According to GGA-PBE, Li4Mg8Ga3Ag in Pm-3m has a volume of 18.6 Å³ per atom. At the GGA-PBE level, FeNiB2 in I-4m2 shows a volume of 8.0 Å³ per atom. At the GGA-PBEsol level, KTlCl2 in P4/mmm shows a volume of 30.7 Å³ per atom. According to r²SCAN, ordered Mg₀.₂₅Zn₀.₇₅O in Pm has a volume of 11.8 Å³ per atom. At the Stillinger-Weber (force field) level, Cd2Zn3Se4Te in Imm2 shows a volume of 25.7 Å³ per atom. At the MACE-MPA-0+D3(BJ) (machine-learned potential) level, ordered NaTa₀.₅Nb₀.₅O₃ in Fm-3m shows a volume of 12.6 Å³ per atom. According to rigid-ion Morse (force field), ilmenite-type MgGeO3 in R-3 has a volume of 9.9 Å³ per atom. As measured, MgGeO3 (R-3) has a volume of 9.67 Å³/atom (diffraction). At the GGA-PBEsol level, In₂Ga₃As₂N₃ in C2 shows a volume of 16.8 Å³ per atom. According to PET-OMat-S (machine-learned potential), Ge₂Sc₃SbSe₄Te₄ in C222 has a volume of 27.7 Å³ per atom. At the GGA-PBEsol level, orthorhombic PtSi in Pnma shows a volume of 14.9 Å³ per atom. When it is measured, the volume is 14.95 Å³/atom (diffraction). At the revPBE+D3 level, zinc-blende aluminum monophosphide in F-43m shows a volume of 20.5 Å³ per atom. According to GGA-PBE, ordered ZnS₀.₈Te₀.₂ in I-4m2 has a volume of 21.8 Å³ per atom. At the MACE-MPA-0 (machine-learned potential) level, InAg₃O₂ in R-3m shows a volume of 19.6 Å³ per atom. According to PET-OMat-S (machine-learned potential), CsRbMnHgF₆ in F-43m has a volume of 18.2 Å³ per atom. According to DFT-LDA, body-centered tetragonal indium metal has a volume of 25.0 Å³ per atom. Experiment gives In (I4/mmm) a volume of 25.49 Å³/atom (diffraction). At the PBE+D3(BJ) level, ordered TiS₁.₅Se₀.₅ in Cm shows a volume of 18.8 Å³ per atom. At the PBE+D3(BJ) level, rhombohedral dibismuth triselenide in R-3m shows a volume of 28.2 Å³ per atom. As measured, Bi2Se3 (R-3m) has a volume of 28.38 Å³/atom (diffraction). According to GGA-PBEsol, alpha-zirconium monosilicide has a volume of 17.3 Å³ per atom. In experiments on it, the volume is 17.41 Å³/atom (diffraction). According to GGA-PBE, ordered IrGe₀.₅Si₀.₅ in Pmm2 has a volume of 14.5 Å³ per atom. According to PET-MAD-S 1.6 (machine-learned potential), Rb2CaZnBr6 in Fm-3m has a volume of 32.4 Å³ per atom. According to Stillinger-Weber (force field), beta-mercury(II) sulfide has a volume of 25.1 Å³ per atom. Experimentally, it has a volume of 25.05 Å³/atom (diffraction). According to GGA-PBE, ordered Hf₀.₅Zr₀.₅WO₄ in C222 has a volume of 13.0 Å³ per atom. At the GGA-PBEsol level, InHF₂ in P4/mmm shows a volume of 16.6 Å³ per atom. At the MACE-MPA-0 (machine-learned potential) level, cubic zirconium oxide sulfide shows a volume of 15.6 Å³ per atom. Experimentally, it has a volume of 15.40 Å³/atom (diffraction).